DFT results

Task: estimate the HSE result for trigonal BaHMgSb (P3m1).
Answer: theoretical minimum direct band gap 2.715 eV

Q: What does optB88-vdW give for trigonal S2Se4Sn3 (P3m1)?
A: The theoretical minimum direct band gap is 0.936 eV.

Q: What does HSE give for orthorhombic Al3AsInP3 (Pmm2) (at 4.5 GPa)?
A: The theoretical minimum direct band gap is 2.225 eV.

Q: What does PBE0-1/3 give for orthorhombic ClFGe (Pnma)?
A: The theoretical minimum direct band gap is 5.206 eV.

Task: estimate the r2SCAN0 result for orthorhombic Mg5S3SeTe (Imm2) (at 1 GPa).
Answer: theoretical minimum direct band gap 3.882 eV

Task: estimate the HSE result for tetragonal AlN4PZn2 (I-4).
Answer: theoretical minimum direct band gap 5.035 eV and m_h* (harmonic average over directions) 1.099 m0

Q: What does LDA give for cubic AuS8Sc5 (F-43m)?
A: The theoretical minimum direct band gap is 0.780 eV.

Task: estimate the HSE result for hexagonal AlGaIn2O6 (P-6m2).
Answer: theoretical minimum direct band gap 3.894 eV

Q: What does LDA give for In3GaP2As2 (Amm2) (remark: doubtful: the gap is so narrow that the bands may be crossed or inverted)?
A: The theoretical minimum direct band gap is 0.073 eV.

Task: estimate the MS-PBEl result for tetragonal S2Si (+1.6% biaxial strain in the (001) plane, other dimensions held).
Answer: theoretical minimum direct band gap 3.950 eV

Q: What does TASK give for β-Al2O5Ti (Cmcm) (+0.75% biaxial strain in the (100) plane)?
A: The theoretical minimum direct band gap is 4.084 eV.

Q: What does HSE give for orthorhombic La4O4Se3 (Amm2) (-2.4% biaxial strain in the (010) plane, other dimensions held)?
A: The theoretical minimum direct band gap is 1.892 eV.
In experiments on unstrained La4O4Se3 (Amm2), the optical gap is 1.9 eV (roughly, at an unstated temperature, by diffuse reflectance).

Q: What does HSE give for tetragonal OSbSe (I4/mmm)?
A: The theoretical minimum direct band gap is 0.624 eV and the m_h* (harmonic average over directions) is 0.515 m0.

Q: What does rMGGAC give for orthorhombic AcAg2BS4 (I222)?
A: The theoretical minimum direct band gap is 1.132 eV.

Q: What does N12-SX give for trigonal CdCl6CsGa (P312)?
A: The theoretical minimum direct band gap is 5.051 eV.

Q: What does HSE give for Sc2Se3 (Pnma) (+4.5% biaxial strain in the (001) plane)?
A: The theoretical minimum direct band gap is 1.002 eV, the elastic strain energy is 33.11 meV atom⁻¹ and the avg. in-plane stress (+ = tension) is 5.000 GPa.
As measured, unstrained Sc2Se3 (Fddd) has a band gap of 2.13 eV.

Task: estimate the DD-PBE0 result for cubic CdS (F-43m) (-1% biaxial strain in the (110) plane).
Answer: theoretical minimum direct band gap 2.098 eV
In the lab, unstrained CdS (zincblende, F-43m) shows a band gap of 2.4 eV (300 K, direct).

Q: What does HSE give for tetragonal B2GaInN4 (I-42m) (-0.8% uniaxial strain along [001])?
A: The theoretical minimum direct band gap is 3.368 eV.

Task: estimate the WC result for KCuO (I4/mmm).
Answer: theoretical minimum direct band gap 1.258 eV

Q: What does DD-r2SCANH give for triclinic HfSe3Sr (P-1) (on the lattice of BaHfSe3)?
A: The theoretical minimum direct band gap is 1.500 eV.

Task: estimate the PBEsol0 result for monoclinic AsBi3S3Te3 (Pm).
Answer: theoretical minimum direct band gap 1.438 eV

Task: estimate the r2SCAN+D3(BJ)-ATM+SOC result for monoclinic Cl2NbSe2 (C2/m).
Answer: theoretical minimum direct band gap 0.978 eV

Q: What does DD-r2SCANH give for monoclinic GaInN4Sc2 (P2/m) (+2.4% biaxial strain in the (001) plane, other dimensions held)?
A: The theoretical minimum direct band gap is 2.968 eV.

Task: estimate the r2SCAN0 result for MgCd2S2Se (I-4m2) (+2.4% biaxial strain in the (001) plane).
Answer: theoretical minimum direct band gap 3.355 eV